Calculated properties

Within PET-OMat-S (machine-learned potential), Ag1 Ru3 Y2 in R-3m is found to have a ΔH$_{f}$ of -0.19 eV atom⁻¹.
Ca1 Fe1 O6 Os1 in P-31m (lattice parameters set to BaOsFeO$_{6}$ values) was studied in DFT (PBEsol) (remark: doubtful), where its near-Fermi-level density of states (DOS, window half-width ≈ 0.4 eV) equals 0.475 states/eV per atom.
Within HSE06 hybrid DFT, stillwellite-type PbBPO$_{5}$ (at a pressure of 6 GPa) is found to have a calculated minimum direct band gap of 6.319 eV.
C1 Fe2 Ni1 Zn1 in P4/mmm (up-up-down spin configuration) was studied in r2SCAN meta-GGA (remark: doubtful), where its energy difference E − E(ferromagnetic start) equals -9.816 meV per Fe atom.
FePd6Pt in P4/mmm was studied in DFT (PBEsol), where its magnetic moment per atom equals 0.64 μB/atom.
Within WC, In1 N1 (sheared by +3% between the [11-20] and [1-100] axes) is found to have a strain energy per atom of 2.210 meV per atom and a shear stress τ of 1.487 GPa.
Within PET-OMat-S (machine-learned potential), Se7 Sr3 Zr2 in I4/mmm is found to have a volume per atom of 29.5 Å^3/atom.
Within HISS, S4 Si1 Y5 in I4/m is found to have a near-Fermi-level density of states (DOS, window half-width ≈ 0.2 eV) of 0.313 states/eV per atom.
γ''-NbNi$_{3}$ (uniaxial strain ε = +2% along [001]) was studied in r2SCAN meta-GGA, where its mean strain normal to the load axis equals -0.645 %.
Within DFT (PBEsol), Ta2TiSi2C5 in P3m1 (P3m1 order with 30% unlike pairs) is found to have a ΔH$_{f}$ of -0.01 eV atom⁻¹.
As1 La1 Pd6 in P4/mmm was studied in HSE06 hybrid DFT (remark: doubtful: it includes the strain energy of another functional's geometry), where its ΔH$_{f}$ equals -0.63 eV atom⁻¹.
Within DFT (PBEsol), Gd1 Ni2 P2 in I4/mmm (uniaxial strain ε = +1.6% along [100]) is found to have a magnetic moment per atom of 1.38 μB/atom.
Within DFT (PBEsol), Fe4 Mn1 Pt3 in Pmm2 (remark: not the ground state; doubtful) is found to have a volume per atom of 12.8 Å^3/atom.
La2ScInO6 in P21/c (at 9 GPa) was studied in r2SCAN meta-GGA (remark: doubtful), where its electron effective mass equals 1.97 m_e.
Within SevenNet-l3i5 (machine-learned potential), HfNi4Li in F-43m is found to have a volume per atom of 12.8 Å^3/atom.
B1 Pt6 V2 in Fm-3m was studied in r2SCAN meta-GGA, where its magnetic moment per atom equals 0.56 μB/atom.
Mg2 Ni2 Si3 in C2/m (uniaxial strain ε = +1% along [100]) was studied in DFT-LDA, where its near-Fermi-level density of states (DOS, window half-width ≈ 0.2 eV) equals 0.297 states/eV per atom.
Within r2SCAN meta-GGA, orthorhombic AgCNS (+2% axial strain along [001] at fixed cross-section) is found to have a mean nearest-neighbour distance of 1.543 Å, a shortest bond length from C to its first coordination sphere of 1.172 Å and a longest center-to-vertex distance in the C coordination polyhedron of 1.172 Å.
Within r2SCAN+rVV10, Br12 Os1 Te2 in C2/m is found to have a volumetric mass density of 4.776 g/cm3, a mean nearest-neighbour distance of 2.509 Å, a unit-cell parameter a of 14.46 Å, a cell length b of 11.34 Å, a unit-cell edge length c of 6.528 Å and a β (conventional cell) of 114.2 deg.
Ag3 Ta2 in I4/mmm was studied in HSE06 hybrid DFT, where its near-Fermi-level density of states (DOS, window half-width ≈ 0.2 eV) equals 0.491 states/eV per atom.
Ba1 F1 Na1 Se1 in P4/nmm was studied in HSE06 hybrid DFT, where its calculated energy band gap equals 3.88 eV.
Ta2W3Ti2 in R-3m (on the lattice of Ta2W3Mo2) was studied in PET-OMat-S (machine-learned potential), where its C44 equals 34.30 GPa, its VRH Poisson's ratio equals 0.419, its polycrystalline longitudinal sound velocity equals 4.131 km/s, its aggregate shear-wave velocity V$_{S}$ equals 1.543 km/s and its Debye temperature from elastic constants equals 204.7 K.
FeCo2NiPd in P-1 (P-1 order with 60% unlike pairs) was studied in r2SCAN meta-GGA, where its calculated energy band gap equals 0.00 eV.
Within r2SCAN meta-GGA, Hf1 Si1 V1 in P4/nmm is found to have an incompressibility of 174 GPa.
Mo1 S2 Se4 Ti2 in P3m1 (lattice parameters set to Nb$_{2}$MoS$_{2}$Se$_{4}$ values) was studied in rev-vdW-DF2, where its calculated energy band gap equals 0.00 eV.
Within r2SCAN meta-GGA, Mo1 Nb1 O5 in Pmma is found to have a volumetric mass density of 5.166 g/cm3, a mean nearest-neighbour distance of 1.898 Å, a unit-cell parameter a of 7.448 Å, a cell length b of 3.812 Å, a unit-cell edge length c of 6.087 Å and a mean distance d$_{avg}$ of the 6 nearest atoms from the Nb site of 1.976 Å.
Within rVV10, C$_{10}$H$_{6}$Al$_{2}$F$_{4}$N$_{4}$ in C2/m is found to have an incompressibility of 14 GPa.
Cd1 Hg1 Te4 Zn2 in Cm was studied in PET-OMat-S (machine-learned potential), where its volume per atom equals 33.0 Å^3/atom.
Within DFT (PBEsol), Ba2 Mn1 O6 Sr1 in Fm-3m is found to have a near-Fermi-level density of states (DOS, window half-width ≈ 0.2 eV) of 0.696 states/eV per atom, a spin polarization near E$_{F}$ of 78.19 % and a max. atomic spin moment m$_{s}$ of 1.142 μB.
Co1 La1 O3 in Imma was studied in optB86b-vdW, where its calculated energy band gap equals 0.00 eV. Experimentally, Co1 La1 O3 (rhombohedral distorted perovskite, R-3c) has a band gap of 0.6 eV.
Co1 Hf1 Pt1 Zr1 in F-43m was studied in MS0, where its near-Fermi-level density of states (DOS, window half-width ≈ 0.2 eV) equals 0.883 states/eV per atom, its mean carrier speed at the Fermi energy equals 3.428 10⁵ m/s, its spin polarization near E$_{F}$ equals -15.03 % and its max. atomic spin moment m$_{s}$ equals 1.684 μB.
LaAu2SbAs in P4/nmm (on the lattice of LaPd2SbAs) was studied in TASK (remark: doubtful), where its near-Fermi-level density of states (DOS, window half-width ≈ 0.2 eV) equals 0.209 states/eV per atom.